AFQMC on cohesion (with the RPA's size correction) run on antifluorite dipotassium sulfide finished: cohesive energy by AFQMC = 2.829 eV per atom, share of the cohesive energy that comes from correlation = 35 %; vs expt.: cohesive energy 2.89 eV per atom (heats of formation)
DFT (r2SCAN) run on elpasolite Rb₂KScF₆ [Fm-3m] finished: volume = 18.4 Å³/atom; vs expt.: volume 18.34 Å³/atom (300 K, diffraction)
DFT (r2SCAN) run on Heusler MgNi2In [Fm-3m] finished: density = 7.45 g/cm³, energy above competing phases = 16 meV/atom, cohesive energy = 3.53 eV/atom, states at Fermi level = 0.57 per eV per atom
hybrid DFT (HSE06) run on NiMnF₆ [R-3] finished: largest atomic moment = 2.56 μB, magnetisation = 0.60 T, lead of parallel spins over the best other order = 11 meV per magnetic atom; vs expt.: saturation moment per atom 0.569 μB (LiSbF6 type, 4.2 K, magnetization vs 1/H)